According to r2SCAN+rVV10, ZnCdBa₂O₂S₂ (P3m1) has a mean electron mass of 0.27 electron masses.

At the DFT-PBEsol level, Co2RuAl4 (R3m) shows a spin polarisation near the Fermi level of -0.90 % and a largest spin moment on one atom of 0.505 μB.

At the DFT (r2SCAN) level, Al₂Au₅Ca₂ (P4/mmm) (-0.5% biaxial strain in the (100) plane) shows an energy relative to the unstrained cell of 0.462 meV/atom and a mean in-plane stress, positive in tension of -0.676 GPa.

According to SevenNet-l3i5 (machine-learned potential), Np₂KS₆ (Immm) has a volume of 24.0 Å³ per atom.

According to DFT (r2SCAN), Al₄Ni₂CoTa (P4/mmm) has a volume of 13.1 Å³ per atom.

According to PET-OMAD-S (machine-learned potential), Mg₂PbSe₂Te (Immm) has an energy of formation of -0.84 eV per atom.

At the DFT-PBEsol level, GaGdO3 (Cmcm) shows a density of 8.287 g/cm³, a mean distance to the nearest neighbour of 2.069 Å, a lattice constant a of 3.113 Å, a lattice constant b of 9.833 Å, a lattice constant c of 7.199 Å and a mean distance from the Gd site to its 6 nearest neighbours of 2.373 Å.

According to MS0, AuCa₂O₂Cl (R-3m) (-2% biaxial strain in the (0001) plane) (remark: doubtful) has a hole mass (harmonic mean over directions) of 0.754 m_e.

At the DFT (r2SCAN) level, NiAuIn (Imma) (+1.6% uniaxial strain along [010], other dimensions held) shows a mean distance to the nearest neighbour of 2.646 Å, a shortest distance from Au to its first shell of neighbours of 2.646 Å and a longest distance from Au to its first shell of neighbours of 3.376 Å.

According to TASK, Rh₃Li₂NaS₆ (R-3) has a mean electron mass of 0.64 electron masses.

At the DFT-PBEsol level, AgCo₂Sb₄ (R-3m) shows a lowest optical phonon at the zone centre (negative if imaginary) of 70.99 cm⁻¹.

At the DFT (LDA) level, AgCuS (copper silver sulfide) (Pnma) shows a calculated band gap of 0.46 eV. As measured, AgCuS (room-temperature orthorhombic (beta), Cmc21) has a band gap of 0.9 eV (optical diffuse reflectance).